First-principles data

r2SCANh run on aluminum selenide (space group Cc, monoclinic) finished: calculated bandgap energy = 3.1 eV; vs experiment: band gap 3.1 eV (α, monoclinic)
rev-vdW-DF2 run on NaSnP (space group P63mc, hexagonal) finished: calculated bandgap energy = 0.5 eV; vs experiment: optical gap 0.95 eV (from a Tauc plot for an indirect gap, at an unstated temperature, by diffuse reflectance)
PBE0 run on Pb2ZnF6 (space group I4/mmm, tetragonal) finished: calculated bandgap energy = 6.2 eV
r2SCAN+rVV10 run on K3Mo10O30 (space group C2/m, monoclinic) finished: calculated bandgap energy = 0.0 eV; vs experiment: K0.3MoO3 (alloy, blue bronze, C2/m): band gap 0.15 eV (approximate, low-temperature insulating state below 180 K transition, resistivity vs temperature)
HSE06 run on Li3OF (space group R3c, rhombohedral) finished: calculated bandgap energy = 6.7 eV
PBE run on Hg3TeCl4 (space group R3, rhombohedral) finished: calculated bandgap energy = 2.2 eV
r2SCAN run on BaPbTeO6 (space group P6322, hexagonal) finished: calculated bandgap energy = 2.3 eV
r2SCANh run on BeTiN2 (space group P63mc) finished: calculated bandgap energy = 2.2 eV
HSE06 run on Ac4BiO4Br (space group C2/m) finished: calculated bandgap energy = 0.5 eV
HSE06 run on Tl4WO5 (space group F-43m) finished: calculated bandgap energy = 3.6 eV
r2SCAN+U+rVV10 run on iron(II) fluoride (space group C2/m, monoclinic) finished: calculated bandgap energy = 2.5 eV
HSE06 run on Rb2ZnSiS4 (space group I-42m, tetragonal) finished: calculated bandgap energy = 4.5 eV
rev-vdW-DF2 run on alpha-zirconium nitride iodide finished: calculated bandgap energy = 1.2 eV
HSE06 run on LiSr2AlSi2 (space group Pnma) finished: calculated bandgap energy = 0.0 eV
HSE06 run on Cu2PtSe6 (space group Pnnm, orthorhombic) finished: calculated bandgap energy = 0.1 eV
DD-r2SCANH with spin-orbit coupling run on La2TiO5 (space group Pnma, orthorhombic) finished: calculated bandgap energy = 6.1 eV